Computed values

| Crystal | Space group | Case | lab value | Method | Remark | Result |
|---|---|---|---|---|---|---|
| LiLaZn4Ge4 | P4mm | - | - | GGA-PBEsol | - | atomic volume 19 A^3/atom |
| Na2PtH6 | Fm-3m | (001) plane strained biaxially by +1% | - | GLLB-SC | - | computed energy band gap 6.0 eV |
| LaScInN3 | Imm2 | lattice parameters set to YScInN3 values | - | GGA-PBEsol | doubtful | average ε_∞ 10.55; n_∞ (orientational average) 3.248 |
| ordered W0.75Mo0.25SeTe | Pmm2 | under uniaxial strain of +2% in the [001] direction | - | GGA-PBEsol | doubtful | effective mass of electrons 0.46 m_0 |
| ordered LiTa0.5Nb0.5O3 | R3 | (0001) plane strained biaxially by -1.5% | - | GGA-PBE | - | atomic volume 11 A^3/atom |
| BaCuCoAs2 | I-4m2 | (001) plane strained biaxially by -1% | - | GGA-PBE | - | computed energy band gap 0.0 eV |
| ordered Mg0.4Zn0.6O | R3m | under uniaxial strain of -1% in the [0001] direction | - | vdW-DF-cx | - | effective mass of electrons 0.22 m_0 |
| ordered Ge0.3125Si0.6875 | Pm | (010) plane strained biaxially by +2% | - | GFN1-xTB (tight binding) | - | atomic volume 23 A^3/atom |
| SnGeSiN4 | Pm | under uniaxial strain of +1% in the [100] direction | - | GGA-PBEsol | - | effective mass of electrons 0.28 m_0 |
| CaMgSi | Pnma | under uniaxial strain of +1.6% in the [001] direction | - | PET-OMat-S+D3(BJ) (machine-learned potential) | - | lowest optical phonon frequency at Γ (imaginary shown as negative) 119.3 cm⁻¹ |
| ordered Sn0.1Si0.4Ge0.5 | I-4 | uniaxial ε_[001] = +1%, ε_⊥ = 0 | - | AM05 | - | direction-averaged hole mass m_h (harmonic mean) 0.124 m_0 |
| Bi4AsO4Br | C2/m | (001) plane strained biaxially by -1% | - | SevenNet-l3i5 (machine-learned potential) | - | strain-induced change in total energy 1.116 meV per atom; mean in-plane stress (negative in compression) -0.894 GPa |
| AgFe5O8 | Pmna | - | - | PBE+U | - | ΔE_f -1.5 eV/atom |
| FePdNi2 | R3m | - | - | LDA | - | electronic DOS in a window of about ±0.2 eV centered on the Fermi energy 1.222 states/eV per atom; average band velocity magnitude at E_F 2.633 10⁵ m/s; degree of spin polarisation around E_F -66.84 %; largest atomic spin magnetic moment 2.654 μB |
| K2CuAs | Cmcm | (001) plane strained biaxially by -2.25% | - | PET-OMAD-S (machine-learned potential) | - | strain-induced change in total energy 3.682 meV per atom; mean in-plane stress (negative in compression) -0.990 GPa |
| rock salt RbCl | - | (001) plane strained biaxially by +3% | unstrained RbCl (Fm-3m): volume = 35.60 Å³/atom (diffraction) | GGA-PBE | - | atomic volume 39 A^3/atom |
| Sn3PtSe8 | P-3m1 | -2% biaxial strain in the (0001) plane | - | rev-vdW-DF2 | - | strain-induced change in total energy 7.747 meV per atom; mean in-plane stress (negative in compression) -2.565 GPa |
| SrAl2HfO6 | R32 | - | - | GGA-PBEsol | - | unit-cell parameter a 5.253 Å; unit cell dimension c 12.73 Å; mass density 6.816 g/cc; mean NN distance 1.953 Å; shortest center-to-vertex distance in the O coordination polyhedron 1.852 Å; maximum distance from O to its first-shell neighbors 2.049 Å |
| ordered HfSn0.5Si0.5O4 | I-4m2 | - | - | MACE-MPA-0+D3(BJ) (machine-learned potential) | - | bulk modulus 206 GPa |
| Mg4MnO5 | R-3m | - | - | MACE-MPA-0 (machine-learned potential) | - | bulk modulus 147 GPa |
| wurtzite ZnS | P63mc | - | volume = 19.81 Å³/atom (diffraction) | PET-OMAD-S (machine-learned potential) | - | atomic volume 19 A^3/atom |
| NbZrC | P3m1 | - | - | SevenNet-l3i5 (machine-learned potential) | - | stiffness matrix element C44 42.97 GPa; isotropic Poisson ratio (VRH) 0.314; longitudinal wave velocity of the polycrystalline aggregate 5.854 km/s; shear sound speed (polycrystalline) 3.051 km/s; θ_D^el 404.8 K |
| BiSbSe2I2 | Pmn21 | - | - | HSE06@PBE | - | computed energy band gap 2.0 eV |
| ordered Ge0.5Si0.5O2 | P21/c | under uniaxial strain of +1% in the [100] direction | - | PET-OMAD-S (machine-learned potential) | - | atomic volume 9 A^3/atom |